{"compound": "HgCl", "space_group": "I4/mmm", "method": "PBE+D3", "calculated band-gap energy [eV]": 2.38, "experiment": "band gap 3.5 eV"}
{"compound": "NaH3Se2O6", "space_group": "P21/c", "system": "on the r2SCAN structure", "method": "HSE06 with spin-orbit coupling", "calculated band-gap energy [eV]": 5.80, "experiment": "optical gap 4.9 eV (single crystal, 298 K, approximate value, optical absorption edge)"}
{"compound": "Ba6BiB3S12", "space_group": "P21/c", "system": "on the r2SCAN+rVV10 structure", "method": "HLE17", "calculated band-gap energy [eV]": 3.16}
{"compound": "PbCu2O2", "space_group": "C2/c", "system": "on the r2SCAN structure", "method": "HSE06", "calculated band-gap energy [eV]": 1.58, "experiment": "band gap 1.7 eV (powder, optical measurement)"}
{"compound": "triclinic O11Pb2Se2V2", "space_group": "P-1, no. 2", "method": "HSE06", "calculated band-gap energy [eV]": 3.82, "experiment": "O11Pb2Se2V2 (triclinic): band gap 2.39 eV"}
{"compound": "Al2Mg3O12Si3 garnet", "system": "based on the r2SCAN crystal structure", "method": "PBE0", "calculated band-gap energy [eV]": 7.81, "experiment": "band gap 8.7 eV (pyrope, 300 K, normal-incidence specular reflectance)"}
{"compound": "full-Heusler Ru2SiTi", "method": "PBE", "calculated band-gap energy [eV]": 0.00, "experiment": "band gap 0.24 eV (polycrystal)"}
{"compound": "tetragonal I4Te", "space_group": "I41/amd, no. 141", "system": "based on the r²SCAN-rVV10 crystal structure", "method": "PBE0", "calculated band-gap energy [eV]": 2.90}
{"compound": "zinc-blende GaP", "system": "based on the r2SCAN crystal structure", "method": "r2SCANh", "calculated band-gap energy [eV]": 2.32, "experiment": "band gap 2.35 eV (an indirect gap, at 1.3 K)"}
{"compound": "marcasite-type OsP2", "method": "r2SCAN0", "calculated band-gap energy [eV]": 2.21, "experiment": "band gap 1.2 eV (powder, 300 K, optical reflectance)"}
{"compound": "A-type Pr2O3", "space_group": "P-3m1", "system": "on the r2SCAN structure", "method": "CAM-B3LYP", "remark": "4f levels left out", "calculated band-gap energy [eV]": 8.38, "experiment": "band gap 3.9 eV (single crystal, optical absorption edge)"}
{"compound": "CsCeCdSe3", "space_group": "Cmcm", "system": "on the r2SCAN+rVV10 structure", "method": "HISS", "calculated band-gap energy [eV]": 3.49, "experiment": "band gap 2.4 eV (orthorhombic)"}
{"compound": "triclinic K2Mn(SO4)2·2H2O", "space_group": "P-1, no. 2", "system": "r2SCAN+U relaxed structure", "method": "HISS", "calculated band-gap energy [eV]": 7.00}
{"compound": "BaH2", "space_group": "Pnma", "method": "B3LYP", "calculated band-gap energy [eV]": 4.56}
{"compound": "α-NaO3V", "space_group": "C2/c, no. 15", "method": "B3LYP", "calculated band-gap energy [eV]": 5.18, "experiment": "band gap 3.1 eV (powder, 295 K, diffuse reflectance)"}
{"compound": "orthorhombic Ag5S4Sb", "space_group": "Cmc21, no. 36", "method": "PBE0", "calculated band-gap energy [eV]": 2.21, "experiment": "band gap 1.6 eV (stephanite)"}